| Crystal | Symmetry | Case | Method | Remark | Result | experiment |
|---|---|---|---|---|---|---|
| TiWO₅ | Amm2 | (100) plane strained biaxially by +0.75% | DFT-PBE | - | lattice parameter a 3.784 Å; lattice constant b 3.854 Å; length of lattice vector c 12.94 Å; calculated density 5.486 g/cm^3; average nearest-neighbor distance ⟨dNN⟩ 1.902 Å; shortest bond length from O to its first coordination sphere 1.831 Å | - |
| EuAg₅ | P6/mmm | (0001) plane strained biaxially by +1% | DFT-PBE | - | average volume per atom 22.0 Å^3/atom | unstrained EuAg5 (P6/mmm): volume = 21.17 Å³/atom (diffraction) |
| SnGePb3 | Cm | - | PET-OMat-S (machine-learned potential) | - | average volume per atom 37.9 Å^3/atom | - |
| selenium (Se) | P3₁21 | +1% uniaxial deformation along [0001] | MACE-MPA-0+D3(BJ) (machine-learned potential) | doubtful: it relaxed to a cell whose proportions differ from the given one's by over 8% | strain energy per atom 0.267 meV/atom; uniaxial tensile stress (negative in compression) 0.298 GPa | - |
| MgSbF₅ | P2₁/c | (010) plane strained biaxially by +1.6% | DFT (LDA) | - | orientationally averaged effective hole mass (harmonic average) 4.021 mₑ; strain energy per atom 1.519 meV/atom; mean in-plane stress σ∥ (positive = tensile) 1.178 GPa | - |
| MgZn4O5 | R3m | at 5 GPa | DFT-PBEsol | - | electron effective mass m* 0.18 mₑ | - |
| scandium niobate (ScNbO₄) | P-4m2 | - | DFT-PBEsol | - | orientationally averaged effective hole mass (harmonic average) 1.259 mₑ | - |
| Ge₂In₂O₅ | P-3m1 | - | PBE0 | - | calculated band gap 1.75 eV | - |
| GeSnS₂Se₂ | - | 2D slab | DFT-HSE06 | - | calculated band gap 1.15 eV | - |
| CuCdS₂ | P-4m2 | - | DFT (LDA) | - | density of states within about 0.2 eV of the Fermi energy 0.682 states/eV per atom; average Fermi velocity 3.419 10⁵ m/s; Hill shear modulus 12.57 GPa; E_VRH 36.02 GPa; elastic stiffness c11 118.5 GPa; elastic stiffness c12 65.67 GPa | - |
| SnGeSeTe | R3m | +3% [0001] uniaxial strain, lateral dimensions fixed | vdW-DF-cx | - | strain energy per atom 3.541 meV/atom; uniaxial tensile stress (negative in compression) 1.395 GPa | - |
| MgZnO₂ | R3m | (0001) plane strained biaxially by +1% | DFT-PBE | without LO-TO splitting | ω_max(Γ) 521 cm^-1 | - |
| Ga2AlSb3 | P3m1 | - | PBE+D3(BJ) | - | average volume per atom 28.9 Å^3/atom | - |
| rock salt hafnium nitride | - | under an applied pressure of 3 GPa | SCAN | - | density of states within about 0.2 eV of the Fermi energy 0.288 states/eV per atom; average Fermi velocity 11.44 10⁵ m/s | - |
| Ta₂SiGe | Pmmm | - | DFT-r2SCAN | - | average volume per atom 16.1 Å^3/atom | - |
| CdHgZn₂Se₄ | P3m1 | - | DFT-PBE | doubtful: it includes the strain energy of another functional's geometry | formation energy -0.51 eV/atom | - |
| KTaSe₃ | Pm-3m | - | DFT-PBE | - | density of states within about 0.2 eV of the Fermi energy 0.432 states/eV per atom | - |
| bismuth selenobromide (BiSeBr) | Pnma | - | PBE0@PBE | - | calculated smallest direct gap 2.829 eV | BiSeBr (Pnma): smallest direct gap = 1.54 eV (film, room-temperature photoluminescence peak) |
| LiYZnP₂ | Pmmm | - | DFT-PBEsol | - | calculated density 4.592 g/cm^3; average nearest-neighbor distance ⟨dNN⟩ 2.537 Å; lattice parameter a 3.751 Å; lattice constant b 3.830 Å; length of lattice vector c 5.618 Å; average distance from the Zn site to its 8 nearest neighbors 2.578 Å | - |
| Al₃AsSb₂ | P3m1 | -3% uniaxial deformation along [11-20] | PET-OMat-S (machine-learned potential) | - | average volume per atom 27.5 Å^3/atom | - |
| Na₄Ag₂Co₃O₆ | C2/c | - | PBE+U | - | lattice parameter a 12.16 Å; lattice constant b 12.57 Å; length of lattice vector c 5.870 Å; β angle of the conventional unit cell 116.5 deg | - |
| 3R-indium monoselenide | - | +3% uniaxial deformation along [0001] | PBE+D3(BJ) | - | strain energy per atom 2.177 meV/atom; uniaxial tensile stress (negative in compression) 0.743 GPa | - |
| NiVTe4 | P21/m | +2.4% uniaxial strain along [010] | DFT-PBEsol | - | density of states within about 0.4 eV of the Fermi energy 0.624 states/eV per atom; strain energy per atom 1.833 meV/atom; uniaxial tensile stress (negative in compression) 1.066 GPa | - |
| MoCr₂Si₆ | C222 | +1% biaxial (001) strain at constant perpendicular cell length | DFT-PBE | - | strain energy per atom 3.416 meV/atom; mean in-plane stress σ∥ (positive = tensile) 4.398 GPa | - |